Calculated properties

Compound  Space group  Theory  Remark  Volume [Å³ per atom]  experiment
GeSi5C2  R3m  PET-OMat-S (machine-learned potential)  -  15.1  -
HfZrNb2N4  Pmm2, no. 25  PBEsol  -  11.0  -
MgAl5  P2/m, no. 10  PBE  -  17.4  -
monoclinic AlGaO3  -  PBEsol  -  10.1  -
Zn5S4Se  R3m, no. 160  Stillinger-Weber (force field)  -  20.4  -
La2YAlO6  P21  SevenNet-0 (machine-learned potential)  -  15.2  -
Al5GaAs6  P31m  GFN1-xTB (tight binding)  -  22.0  -
GaSc3N4  Cmmm, no. 65  MACE-MPA-0+D3(BJ) (machine-learned potential)  -  10.8  -
InGaAl2P2N2  Pm, no. 6  PBE  -  16.6  -
Sn4AsP3  Pm-3m, no. 221  PET-OMAD-S (machine-learned potential)  -  21.5  -
Pt4Ag4MgPb3  Pmm2, no. 25  EAM (force field)  doubtful: it relaxed to a cell whose proportions differ from the given one's by over 8%  19.5  -
LiBaPdH3  P63/mmc  WC  -  14.2  -
CuGaTe2  R-3m, no. 166  PBEsol  -  22.5  -
B19 MoIr  Pmma, no. 51  PBEsol  -  14.5  volume 14.64 Å³/atom (diffraction)
GeTe  P63/mmc  PBEsol  -  26.0  GeTe (Fm-3m): volume 27.27 Å³/atom (diffraction)
La3LuO4Cl4  I4mm  SevenNet-l3i5 (machine-learned potential)  -  19.2  -